MoLa2O6 in I4_1/acd, point defect Se_O (4-fold site), substituted fraction x = 1/24
functional: B3PW91
computed largest energy gap near the Fermi level: 2.962 eV
computed gap between the highest occupied and lowest unoccupied levels: 2.962 eV
experimental value: MoLa2O6 (I41/acd): optical gap 3.65 eV (at an unstated temperature, by reflection spectroscopy, on a powder)

ordered Mg0.375Cd0.125Zn0.5O in C2
functional: r²SCAN+D3(BJ)-ATM
static dielectric constant κ: 7.5

AlCuPt in P-3m1, (11-20) surface plane, 6.4 Å thin film
functional: r²SCAN+SOC
work function φ: 4.95 eV

Al6OsReU4 in P-3m1
functional: mBEEF
remark: doubtful
formation energy per atom: -0.12 eV/atom

Sn5Ag in Cmmm
functional: r2SCAN meta-GGA
formation energy per atom: 0.24 eV/atom

ZnScMg2 in F-43m, point defect Sc_Mg^× (next to 4 Mg and 4 Zn), 32-atom host supercell
functional: HSE06 hybrid DFT
electronic density of states near the Fermi level (within about 0.4 eV): 0.381 states/eV per atom

Pd3Ti in I4/mmm
functional: rev-vdW-DF2
electronic density of states near the Fermi level (within about 0.4 eV): 0.647 states/eV per atom

Ni5Sb2 in P-1, Sn substituting for Sb (10-fold site), 1 in 8
functional: HSE06 hybrid DFT
energy of substitution: 0.16 eV

EuH2 in Pnma, (010) surface, 5.4 Å film
functional: r2SCAN meta-GGA
net magnetization: 2.33 μB per atom

ordered Ga0.375Al0.625P in Amm2
functional: DFT-LDA
computed largest energy gap near the Fermi level: 1.460 eV
computed gap between the highest occupied and lowest unoccupied levels: 1.460 eV

In4NbHf7 in Cm
functional: GGA-PBEsol
remark: doubtful: it relaxed to a cell whose proportions differ from the given one's by over 8%
aggregate compressional wave velocity V_P: 3.894 km s⁻¹
v_t (polycrystal): 2.014 km s⁻¹
Debye temperature derived from elastic moduli: 244.1 K

SnGa2La2 in P4/mbm, point defect La_Ga^×, 30-atom host supercell
functional: r2SCAN meta-GGA
remark: doubtful: the result may have an error that comes from the set-up or the analysis
average outward relaxation of the first-neighbor shell around the defect: -0.134 Å

GaVHf in P4/nmm, (100) surface plane, 3.7 Å thin film
functional: GGA-PBEsol
electronic density of states near the Fermi level (within about 0.2 eV): 1.490 states/eV per atom

Tl2AlGaSe4 in I-42m
functional: GGA-PBEsol
G_Hill: 16.95 GPa
aggregate Young's modulus Y (VRH): 43.54 GPa
highest zone-center phonon frequency of the computed cell: 361.8 cm-1
Poisson's ratio (Voigt–Reuss–Hill average): 0.284
aggregate compressional wave velocity V_P: 2.883 km s⁻¹
v_t (polycrystal): 1.583 km s⁻¹

LaY4Ag in P4/mmm
functional: MACE-MPA-0 (machine-learned potential)
remark: without LO-TO splitting
highest phonon wavenumber at q = 0 (without LO–TO splitting): 117 cm-1

Sn3Pt2 in P6_3/mmc, point defect Rh_Pt, doped with 25% rhodium
functional: HSE03+SOC
electronic density of states near the Fermi level (within about 0.4 eV): 0.275 states/eV per atom

Sn3Co2 in P6_3/mmc, (0001) surface plane, 18.9 Å thin film
functional: GGA-PBEsol
surface energy σ: 0.85 J m⁻²

ordered BaPdSe0.5S1.5 in Pm
functional: r2SCAN meta-GGA
electron effective mass m*: 0.55 mₑ

PdNiSn4 in P4/mmm, (101) surface, 11.0 Å film
functional: GGA-PBEsol
work function φ: 4.27 eV

Mo9Ta2 in P-1, (001) surface plane, 13.6 Å thin film
functional: HISS+SOC
computed electronic band gap: 0.00 eV

MoTaSi2C4 in P3m1, point defect Ga_Mo, substituted fraction x = 1/4
functional: r²SCAN+SOC
electronic density of states near the Fermi level (within about 0.4 eV): 0.339 states/eV per atom

Al6FeCr4 in Immm
functional: MACE-MPA-0 (machine-learned potential)
remark: not the ground state
formation energy per atom: -0.07 eV/atom

InVTiC in P6_3mc, (11-20) surface plane, 7.6 Å thin film
functional: r2SCAN meta-GGA
work function φ: 3.67 eV

Bi2Mn2Ca in P-3m1, point defect Fe_Mn, substituted fraction x = 1/12
functional: r²SCAN+rVV10
remark: doubtful: the moment doesn't fit the electron count, so bands are partly filled on this k-mesh
net spin magnetization integrated over the cell: 1.159 μB
largest on-site spin moment: 4.421 μB

AuSc4Se3 in P2/c, (010) surface plane, 7.7 Å thin film
functional: HSE06 hybrid DFT
work function φ: 3.44 eV

IrNb2S6 in C2/m
functional: r²SCAN+D3(BJ)
avg. interlayer spacing: 6.000 Å

BaTeS3 in Pnma
functional: mBEEF
strong optical absorption onset E_onset at 10 μm⁻¹: 2.570 eV
reflectance at 589 nm: 27.11 %
real part of the complex refractive index at 589 nm: 3.173
589 nm extinction coefficient: 0.000
real part of the complex refractive index at 193 nm: 2.385
193 nm extinction coefficient: 1.454

Sc2Y4O9 in C2/m, point defect Vac_Sc^×, 30-atom supercell, referenced to the pure elements
functional: MACE-MPA-0+D3(BJ) (machine-learned potential)
E_f: 9.87 eV

Ga9Co2Ba in P6/mmm, point defect H_i^×, 24-atom host supercell
functional: vdW-DF-cx
electronic density of states near the Fermi level (within about 0.4 eV): 0.224 states/eV per atom

Lu2O2S (lutetium oxysulphide) in P-3m1, point defect Vac_O^×, 30-atom supercell, referenced to the pure elements
functional: HSE06 hybrid DFT
E_f: 6.43 eV

Ag7MgAu4Pt4 in R3m
functional: EAM (force field)
incompressibility: 145 GPa

Pb3SnSSe3 in Amm2
functional: optB86b-vdW
computed gap between the highest occupied and lowest unoccupied levels: 0.040 eV